| crystal | symmetry | case | method | volume [Å³/atom] | measured |
|---|---|---|---|---|---|
| alpha-silicon nitride | P31c, #159 | (0001) in-plane biaxial strain of +1% | PET-MAD-S 1.6 (machine-learned potential) | 11 | unstrained Si3N4 (P31c): volume 10.49 Å³/atom (diffraction) |
| Se4SnV | P2/m, #10 | - | PBE+D3(BJ) | 22 | - |
| In2PAs | P-4m2 | +3% uniaxial strain along [001] | PET-OMAD-S (machine-learned potential) | 27 | - |
| HgS2Zn | P4/mmm, #123 | - | DFT-PBEsol | 18 | - |
| NbO (niobium monoxide) | Pm-3m, #221 | (001) in-plane biaxial strain of +2% | DFT-PBEsol | 13 | unstrained NbO (Pm-3m): volume 12.44 Å³/atom (diffraction) |
| L10 silver antimony telluride | - | - | DFT-r2SCAN | 28 | volume 27.91 Å³/atom (293 K, diffraction) |
| YInO3 (yttrium indium oxide) | R32, #155 | - | MACE-MPA-0 (machine-learned potential) | 14 | YInO3 (P63cm): volume 13.86 Å³/atom (diffraction) |
| cubic perovskite lead metastannate | - | uniaxial strain ∥ [001]: -2% | CHGNet 0.3.0 (machine-learned potential) | 14 | unstrained PbSnO3 (Fd-3m): volume 15.39 Å³/atom (diffraction) |
| GaLiO16V8 | P-1, #2 | - | PBE+U | 12 | - |
| B1 rubidium chloride | - | (001) in-plane biaxial strain of +1.5% | DFT-PBEsol | 36 | unstrained RbCl (Fm-3m): volume 35.60 Å³/atom (diffraction) |
| CuGaS2 (copper gallium sulfide) | P3m1, #156 | (0001) in-plane biaxial strain of -3% | PBE+D3 | 18 | unstrained CuGaS2 (I-42d): volume 18.72 Å³/atom (diffraction) |
| YBi2 | Cmce | - | MACE-MPA-0 (machine-learned potential) | 31 | - |
| Pb4S3SnTe2 | I4mm, #107 | (001) in-plane biaxial strain of +1.5% | SevenNet-l3i5 (machine-learned potential) | 31 | - |
| Al2HfO6Sr | P4/mmm, #123 | - | PW91 | 10 | - |
| C2In2Na3Zr3 | P-4m2, #115 | - | DFT-PBEsol | 19 | - |
| Se (selenium) | Pm-3m, #221 | - | DFT (LDA) | 22 | Se (P21/c): volume 28.47 Å³/atom (173 K, diffraction) |
| SSe2Sn3 | Immm, #71 | - | DFT-r2SCAN | 26 | - |
| As7Ga8P | P3m1, #156 | (0001) in-plane biaxial strain of -1.6% | DFT-PBEsol | 22 | - |
| GeSb2Se2Te2 | Imm2, #44 | under 1 GPa | SevenNet-l3i5 (machine-learned potential) | 29 | - |
| GaIn2N3 | P3m1, #156 | - | GFN1-xTB (tight binding) | 16 | - |
| 2H-tungsten diselenide | - | - | r²SCAN+D3(BJ)-ATM | 21 | volume 20.26 Å³/atom (diffraction) |
| Cr9Ge4Pr | I4/mcm, #140 | - | DFT-PBE | 14 | - |
| C6Nb5Zr | C2/m, #12 | - | PW91 | 12 | - |
| B1 indium nitride | - | - | PET-OMat-S (machine-learned potential) | 13 | InN (P63mc): volume 15.39 Å³/atom (diffraction) |
| orthorhombic MgSiN2 | Pna21 | - | PET-OMat-S (machine-learned potential) | 11 | - |
| AlGaPSb | P3m1, #156 | - | PET-OMat-S (machine-learned potential) | 25 | - |
| gamma′-CFe4 | - | uniaxial strain ∥ [110]: +0.8% | DFT-PBE | 11 | - |
| hcp aluminum | - | - | rSCAN | 16 | Al (Fm-3m): volume 16.60 Å³/atom (diffraction) |
| AlB2N3 | C2/m, #12 | under 1.5 GPa | r²SCAN+rVV10 | 10 | - |
| NiTl4 | Im-3m | at 2 GPa | DFT-PBEsol | 24 | - |
| P3Sb5Zr4 | Pm, #6 | - | DFT (LDA) | 21 | - |
| MgCu2 | Fd-3m | at 15 GPa | SevenNet-0 (machine-learned potential) | 13 | MgCu2 (Fd-3m) at ambient pressure: volume 14.42 Å³/atom (diffraction) |